Computed values

r2SCAN meta-GGA predicts that Si2O9P2 (No. 166) has a clamped-ion permittivity ε∞ computed with the r2SCAN functional of 2.26.

HSE06 with charge correction, and PBE+U band edges corrected to HSE06 predicts that strontium complexed with oxygen in Al5Ga31N36 has a defect level (VBM = 0) of 0.6640 eV and an Eem of 2.39 eV.

r2SCAN ΔSCF with a full core hole gives the Si–NH–Si dimer with HO on the left and CN on the right at −1% applied strain a N 1s core-level shift of -0.73 eV and a left-atom Si 2p core level shift of 1.10 eV.

VASP (PBEsol with hybrid band edges) predicts that 10^19.5 cm⁻³ Be-doped AlSb from growth at 900 °C and anion share 1 (remark: in holes, at the solubility limit) has a log₁₀(doping limit/cm⁻³) of 19.59.

r2SCAN meta-GGA gives Sn5Au4Rb (No. 194) a net spin moment of 0.00 μB per atom.

an independent-particle absorption spectrum (r2SCAN+rVV10, shifted to HSE06's gap) predicts that OsSi4P4 (No. 1) (gap: HSE06, wavelength: 589, thickness: 500) has a calculated absorption onset relative to the band gap of 0.62 eV, a polarization anisotropy of the absorption onset of 0.19 eV, an α at λ = 589 nm of 0.00 per μm, a theoretical maximum solar cell efficiency for a film 500 nm thick of 7.0 %, a refractive index at 589 nm of 3.87 and a Δn at 589 nm of 0.129.

r2SCAN meta-GGA predicts that CsMoO3(OH) (P21/c) has a self-trapping energy EST for electrons of 1.59 eV, an energy of the self-trapped electron level below the conduction band edge of 3.32 eV and a Mo-centered electron polaron level depth of 3.32 eV.

r2SCAN+rVV10 predicts that Ti7Pb3O20 (No. 65) has a net spin moment of 0.00 μB per atom.

r2SCAN meta-GGA gives Rh3TeS (No. 99) a volume of 17.2 Å³/atom.

VASP (PBEsol with hybrid band edges) gives 10^20.7 cm⁻³ Nb-doped WS2 from growth at 1100 °C and anion share 0.8 a log10 of the hole concentration in cm⁻³ of 20.70, an acceptor ionization energy of 0.186 eV, a log10 of the solubility limit in cm⁻³ of 20.50 and a dopant supersaturation of 0.140 eV.

HSE with exchange set by host (25% Si, 33% Ge) gives Si with 5% Ge, doped with 10^16.1 cm⁻³ In, grown at 700 °C (remark: an upper limit) a log10 of the number of compensating elementary charges per cm³ of 12.

r2SCAN meta-GGA gives CuBi2KS4 (No. 10) a volume of 25.0 Å³/atom. In experiments on CuBi2KS4 (Cmc21), the volume is 24.71 Å³/atom (diffraction).

rev-vdW-DF2 predicts that CdI2-type MgI2 (P-3m1) has a volume of 34.3 Å³/atom. In the lab, it shows a volume of 34.18 Å³/atom (150 K, diffraction).

Our DFT code (r2SCAN) predicts that 10^16.2 cm⁻³ Be-doped GaSb from growth at 700 °C and anion share 0.6 has an acceptor ionization energy of 0.00997 eV and a log10 of the solubility limit in cm⁻³ of 20.46.

VASP (PBEsol with hybrid band edges) gives germanium containing 10^20.29 gallium atoms per cm³, grown in a 10^−1.5 bar hydrogen atmosphere at 850 °C and then heat-treated at 650 °C a log10 of the hole concentration in cm⁻³ of 20.29, an acceptor ionization energy of 0.00817 eV, a log10 of the number of compensating elementary charges per cm³ of 14.27 and a log10 of the solubility limit in cm⁻³ of 20.63.

r2SCAN meta-GGA predicts that Sc2O2S (No. 164) has a net spin moment of 0.00 μB per atom.